formula, space group, theory, bulk modulus [GPa], experiment
In4As2PSb, "P-42m, No. 111", PET-MAD-S 1.6 (machine-learned potential), 54, -
CoCuGe2, "Pmn21, No. 31", PET-OMat-S (machine-learned potential), 121, -
MgCdHgTe3, "Imm2, No. 44", PET-OMAD-S (machine-learned potential), 37, -
Li4Fe4P2SbAs, "I4mm, No. 107", PET-OMat-S (machine-learned potential), 59, -
LiCuAl10O16, "P2/m, No. 10", PBEsol, 209, -
rocksalt tin arsenide, "Fm-3m, No. 225", PBE+D3(BJ), 70, -
MgO, F-43m, PBE, 116, "MgO (Fm-3m): bulk modulus = 160.3 GPa (ground-state structure, not zinc-blende)"
Y2SeTe2, "Amm2, No. 38", LDA, 52, -
SiSn, "Pmma, No. 51", GFN1-xTB (tight binding), 70, -
3C-silicon carbide, "F-43m, No. 216", SevenNet-l3i5 (machine-learned potential), 196, "bulk modulus = 225 GPa (zinc blende (3C, beta), quoted earlier experiment)"
Bi2Sb2S3Se3, "Pm, No. 6", PET-MAD-S 1.6+D3(BJ) (machine-learned potential), 26, -
L10 PdPt, -, PET-OMAD-S (machine-learned potential), 238, -